DFT results

r2SCAN meta-GGA predicts that Al2 In1 P3 (Pmm2) has a distance from P to its farthest first-shell neighbor of 2.541 angstrom.

PBE+D3(BJ) predicts that Al2 Bi1 La1 O6 (P42/mcm) has an average electron effective mass of 0.43 mₑ.

DFT (PBEsol) predicts that Si2 Sn1 (I-4m2) (+0.8% isotropic strain within the (110) plane) (remark: doubtful: the gap is so narrow that the bands may be crossed or inverted) has a calculated bandgap energy of 0.14 eV.

GFN1-xTB (tight binding) gives 4H-SiC (P63mc) (+1% uniaxial deformation along [0001]) a mean atomic volume of 11.4 Å^3/atom. In the lab, unstrained SiC (27-layer polytype, R3m) shows a volume of 10.34 Å³/atom (diffraction).

MACE-MPA-0 (machine-learned potential) predicts that Ga1 In2 N5 Sc2 (R3m) has an E_form of -0.64 eV atom⁻¹.

DFT (PBE) gives MnTaC2 (Amm2) a magnetic moment per atom of 0.22 μB/atom.

DFT (PBEsol) gives Hf1 Ru1 Se4 (P4/mmm) an E_form of -0.50 eV atom⁻¹.

PBE+D3(BJ) gives Hf1 S2 Se6 Zr3 (Pm) a unit-cell parameter a of 6.411 angstrom, a cell length b of 3.707 angstrom, a cell parameter along the c axis of 11.98 angstrom, a crystal density of 5.773 g cm⁻³, a mean nearest-neighbour distance of 2.612 angstrom and a conventional-cell β of 90.02 deg.

CHGNet 0.3.0 (machine-learned potential) gives CaSrO4 (I422) (-1.5% uniaxial strain along [001]) a strain energy per atom of 1.410 meV atom⁻¹ and a σ_uniaxial (tensile > 0) of -2.445 GPa.

r²SCAN+rVV10 predicts that Ba3 Hf1 O9 Ti2 (P4mm) has a mean atomic volume of 13.3 Å^3/atom.

DFT (PBEsol) predicts that As4 Mn1 Na7 (P-42m) (at 1 gigapascals) has a magnetic moment per atom of 0.17 μB/atom.

PET-OMAD-S (machine-learned potential) predicts that Hf1 O3 Sr1 (P4/mbm) (-3% isotropic strain within the (110) plane) (remark: without LO-TO splitting) has a highest-frequency Γ mode without LO–TO splitting of 827 1/cm.

HSE06 hybrid DFT gives Be1 Cd2 S2 Se1 (P3m1) a calculated bandgap energy of 2.52 eV.

HSE06@PBE predicts that an ultrathin sheet of Mg1 P2 S6 Sn1 (biaxial strain ε_∥ = -1.6%) has an ionization energy of 5.98 eV.

optB88-vdW predicts that beta-Si3N4 (at 3 gigapascals) has an average electron effective mass of 0.50 mₑ. In experiments on Si3N4 (amorphous), the electron mass is 0.5 m_e (film, approximate value).

r2SCAN meta-GGA predicts that Ge2 Ir1 Pt1 (Pmc21) (-2.4% isotropic strain within the (010) plane) has an electronic DOS in a window of about ±0.2 eV centered on the Fermi energy of 0.146 states/eV per atom.

DFT (PBEsol) gives F6 Na1 Sb1 (Fm-3m) (+0.8% uniaxial deformation along [110]) (remark: without LO-TO splitting) a highest-frequency Γ mode without LO–TO splitting of 628 1/cm.

r2SCAN meta-GGA predicts that TlMnHfF7 (Cmcm) has a magnetic moment per atom of 0.50 μB/atom.

r2SCAN meta-GGA gives Ba1 O2 Sn1 (P4mm) (-0.75% isotropic strain within the (001) plane) a mean atomic volume of 18.7 Å^3/atom.

vdW-DF-cx gives C3 Ge2 Mo3 Sn2 (P3m1) an electronic DOS in a window of about ±0.2 eV centered on the Fermi energy of 0.521 states/eV per atom.

r2SCAN meta-GGA predicts that Pt1 Sn4 (Ccce) (+1.5% uniaxial deformation along [001]) (remark: doubtful: the k-mesh, or the interpolation on it, may be too coarse) has a unit-cell parameter a of 6.439 angstrom and a cell parameter along the c axis of 6.555 angstrom. Measurements on Pt1 Sn4 (orthorhombic Pt1 Sn4 type, Ccce) find a = 6.421, b = 11.359, c = 6.377 Å (single crystal, 300 K, Ccca setting, single-crystal X-ray diffraction, on the paper's own axes).

DFT (PBEsol) predicts that SrPbHf2O6 (Fm-3m) has a B_0 of 179 GPa.

DFT (PBE) predicts that WC-type HfS (P-6m2) has a unit-cell parameter a of 3.392 angstrom, a cell parameter along the c axis of 3.446 angstrom, a crystal density of 10.18 g cm⁻³, a mean nearest-neighbour distance of 2.609 angstrom and a shortest Hf nearest-neighbor distance of 2.609 angstrom. In the lab, it shows a = 3.375, c = 3.435 Å (hexagonal).

r²SCAN+rVV10 gives O6 Sn1 Sr2 Ti1 (P4/mmm) (remark: doubtful: it includes the strain energy of another functional's geometry) an E_form of -3.06 eV atom⁻¹.